Eu4OBr6 (P63mc): theory against experiment

Volume. Measurements give 28.51 Å³/atom (diffraction). Calculations give 29.78 Å³/atom with PBE+U and 27.68 Å³/atom with r2SCAN+rVV10.

Lattice constant a. In the lab it is 9.826 Å (diffraction) and 9.82 Å (X-ray diffraction). Calculations give 9.962 Å with PBE+U.

Lattice constant c. Experiment gives 7.5 Å (diffraction) and 7.497 Å (X-ray diffraction). Calculations give 7.624 Å with PBE+U.